Calculations on Ba<sub>3</sub>Sb<sub>2</sub>O<sub>8</sub> (R-3m, no. 166) with HSE06 yield a computed smallest direct band-gap energy E<sub>g</sub>,dir of 4.64 eV and a computed band-gap energy (incl. SOC) of 4.62 eV. With HSE06, we obtain for SnInCuS<sub>4</sub> (P4<sub>3</sub>22, no. 95) a computed smallest direct band-gap energy E<sub>g</sub>,dir of 1.93 eV and a computed band-gap energy (incl. SOC) of 1.75 eV. As measured, SnInCuS4 (I-4) has a band gap of 1.4 eV (nanostructure, UV-vis absorption). As measured, SnInCuS4 (alloy, Fd-3m) has a band gap of 1.52 eV (UV-vis-NIR spectroscopy).